intermetallic Ca3Mg2Al7 (C2/m) was studied in PET-MAD-S 1.6 (machine-learned potential), where its volume equals 21.5 Å³ per atom.
intermetallic CoPd3Ni3 (R3m) was studied in DFT (PBEsol), where its volume equals 12.4 Å³ per atom.
the scandium lithium silver selenide Sc4LiAg3Se8 (I-4) was studied in DFT (r2SCAN), where its volume equals 21.7 Å³ per atom.
Within r²SCAN+D4, Ag3PSe4 (I-42m) is found to have a volume of 24.7 Å³ per atom.
Within rev-vdW-DF2, BiSbP2Te6 (Cm) is found to have a volume of 30.5 Å³ per atom.
Within PET-OMAD-S (machine-learned potential), LaIrAuAl5 (Imm2) is found to have a volume of 18.5 Å³ per atom.
Hf2Te3Se5 (Pm) was studied in HISS, where its volume equals 27.1 Å³ per atom.
As measured, Al4CO4 (Cmc21) has a volume of 12.46 Å³/atom (diffraction). aluminum tetraoxycarbide (Al4CO4) (Cmc2_1) was studied in DFT (PBEsol), where its volume equals 12.5 Å³ per atom.
Within PET-MAD-S 1.6 (machine-learned potential), the francium cesium copper bromide Fr2Cs2CuBr3 (Cmmm) is found to have a volume of 48.7 Å³ per atom.
Within DFT (PBEsol), CsRbAg2SSe (Pm) (remark: doubtful: it relaxed to a cell whose proportions differ from the given one's by over 8%) is found to have a volume of 35.9 Å³ per atom.
SnSSe (C2/m) was studied in r²SCAN+D3(BJ)-ATM, where its volume equals 25.0 Å³ per atom.
Ta5W4Ru (P4/mmm) was studied in DFT (r2SCAN), where its volume equals 16.6 Å³ per atom.
intermetallic W2Pt2AgAu (Imma) was studied in EAM (force field), where its volume equals 16.4 Å³ per atom.
In the lab, TiIr (P4/mmm) shows a volume of 15.21 Å³/atom (diffraction). intermetallic TiIr (P4/mmm) was studied in PET-OMat-S (machine-learned potential), where its volume equals 15.1 Å³ per atom.
Hg3STe2 (Cmc2_1) was studied in DFT (r2SCAN), where its volume equals 32.1 Å³ per atom.
Within MS2, the strontium niobium oxide Sr3Nb2O8 (R-3m) is found to have a volume of 15.6 Å³ per atom.
In the lab, In2S3 (R-3c) shows a volume of 21.83 Å³/atom (diffraction). Within PET-OMat-S+D3(BJ) (machine-learned potential), indium sulfide (In2S3) (Cmc2_1) is found to have a volume of 23.7 Å³ per atom.
Within r²SCAN-L, Nb2V2B3 (C2/m) is found to have a volume of 12.3 Å³ per atom.
Within hybrid DFT (HSE06), Ge4N4SO (Cm) is found to have a volume of 14.6 Å³ per atom.
the lanthanum palladium aluminum germanide LaPdAl2Ge (C2) was studied in DFT (PBEsol) (remark: doubtful: it relaxed to a cell whose proportions differ from the given one's by over 8%), where its volume equals 19.3 Å³ per atom.
Within DFT (PBEsol), the sodium lithium sulfide NaLiS2 (I-4m2) is found to have a volume of 25.0 Å³ per atom.
Within DFT (PBEsol), In2Cs2As2O (C2/m) is found to have a volume of 29.1 Å³ per atom.
MoPt3Cu2 (P4/mmm) was studied in optPBE-vdW, where its volume equals 14.6 Å³ per atom.
Measurements on Ta2C (P-3m1) find a volume of 13.77 Å³/atom (293 K, diffraction). α-tantalum hemicarbide was studied in DFT (r2SCAN), where its volume equals 13.8 Å³ per atom.